DFT results

Crystal & Space group & System & Method & Calculated E_g [eV] & measured \\
\hline
Al2TeSe4 & I4/m & -2% uniaxial strain along [110] & DFT-HSE06 & 2.24 & - \\
InZn & C2/m & - & DFT-HSE06 & 0.00 & - \\
HgPbS2 & P-4m2 & at 2 GPa & DFT (LDA) & 0.26 & - \\
Zr2CO & P4/mmm & - & HISS+SOC & 0.00 & - \\
L21 TaFe2Al & - & at 4 GPa & TASK & 0.67 & - \\
Sn2SiS3Se3 & P3m1 & - & HSE06+D3(BJ) & 1.11 & - \\
GaAl4P5 & I-4 & on the lattice of GaAl4As5 & DFT-PBEsol & 1.66 & - \\
BeMgGeTe4 & I-4 & - & mBEEF & 1.14 & - \\
Na3SrCa2AsSb2 & Amm2 & - & DFT-HSE06 & 1.76 & - \\
Na3HgF6 & R3 & - & WC & 0.00 & - \\
CaMg6Sc & P-6m2 & - & DFT-HSE06 & 0.00 & - \\
zirconium monosulfide (ZrS) & P4/nmm & - & DFT-HSE06 & 0.00 & ZrS (NaCl type, Fm-3m): band gap = 0 eV (a metal, no gap) \\
K2RbPS4 & I-42m & - & DD-RSH-CAM & 5.34 & - \\
Cd3SbBrCl2 & Pm & - & GW (G0W0 from r²SCAN) & 1.65 & - \\
ZnGa2SiAs2P2 & Fmm2 & - & SCAN+rVV10 & 1.42 & - \\
stannite Cu2ZnSiTe4 & I-42m & - & DD-RSH-CAM & 1.21 & band gap = 1.47 eV (tetragonal) \\
CdHgZnSe3 & Cm & - & DFT-PBEsol & 0.00 & - \\
Ta4Nb3 & R-3m & - & DFT-HSE06 & 0.00 & - \\
zinc-blende SiGe & F-43m & at 4.5 GPa & AM05 & 0.44 & Si0.5Ge0.5 (alloy, amorphous): optical gap = 1.43 eV (film, hydrogenated a-Si,Ge:H, about 50 at.% Ge, magnetron sputtered, Tauc plot) \\
FrAg4Br5 & Immm & on the lattice of FrK4Br5 & PBEsol0 & 2.25 & - \\
Al3PAs2 & P3m1 & +2.4% biaxial strain in the (0001) plane, other dimensions held & DD-r²SCANH & 2.28 & - \\
elemental phosphorus (P) & Amm2 & - & HSE06+D3(BJ) & 1.55 & P (black phosphorus): band gap = 0.3 eV (layered) \\
EuMoCoP2 & I-4m2 & - & LDA+U & 0.00 & - \\
Ti2HfSb & P4/mmm & - & rSCAN & 0.00 & - \\
PtGeSe & Pca21 & - & rev-vdW-DF2 & 0.31 & - \\
NbRh3 & Pm-3m & -3% biaxial strain in the (110) plane & r²SCAN-L & 0.00 & - \\
KNbSe2 & P6_3/mmc & on the lattice of KNbS2 & DFT-r2SCAN & 1.11 & - \\
scheelite-type calcium molybdenum oxide & - & +1% uniaxial strain along [001] & DD-r²SCANH & 6.11 & unstrained CaMoO4 (I41/a): band gap = 3.87 eV (powder, optical band gap) \\
Ru3RhSn8 & P422 & +2% biaxial strain in the (100) plane, other dimensions held & HSEsol+SOC & 0.00 & - \\
Pd2AgB & R3m & - & HISS & 0.00 & - \\
NbNiRhAl3 & I4/mmm & - & DFT-r2SCAN & 0.00 & - \\
CdI2-type stannic selenide & - & - & evGW0@PBEsol & 1.18 & band gap = 1.0 eV \\